DFT results

Nb4GaSb2 (I4/mcm) by DFT (r2SCAN) => formation enthalpy -0.4 eV atom⁻¹
CaY3Zr2N6 (C2/m) by DFT (r2SCAN) => formation enthalpy -1.9 eV atom⁻¹
Cs2(OH)F (P21/m) by DFT (r2SCAN) => formation enthalpy -1.9 eV atom⁻¹
Gd5Sb3 (P63/mcm) by r2SCAN+rVV10 => formation enthalpy -1.1 eV atom⁻¹ [experiment: formation enthalpy -880 kJ/mol (powder, 300 K, calorimetry)]
rhombohedral SnPtRh2Sc4 (R-3m) by DFT (r2SCAN) => formation enthalpy -1.0 eV atom⁻¹
K2Ag2PbF6 (C2/m) by DFT (r2SCAN) => formation enthalpy -2.1 eV atom⁻¹
monoclinic PuMgK2Cl6 (P2_1/c) by r2SCAN+U => formation enthalpy -2.2 eV atom⁻¹
monoclinic InAu2Ag3 (C2/c) by DFT (r2SCAN) => formation enthalpy 0.0 eV atom⁻¹
cubic ZnIrCoZr (F-43m) by DFT (r2SCAN) => formation enthalpy -0.5 eV atom⁻¹
Tl2PuTe2O8 (P-1) by r2SCAN+rVV10 => formation enthalpy -1.6 eV atom⁻¹
monoclinic PuNiRbSe3 (P2_1/m) by r2SCAN+rVV10 => formation enthalpy -1.3 eV atom⁻¹
LiCoUS3 (P21/m) by DFT (r2SCAN) => formation enthalpy -1.3 eV atom⁻¹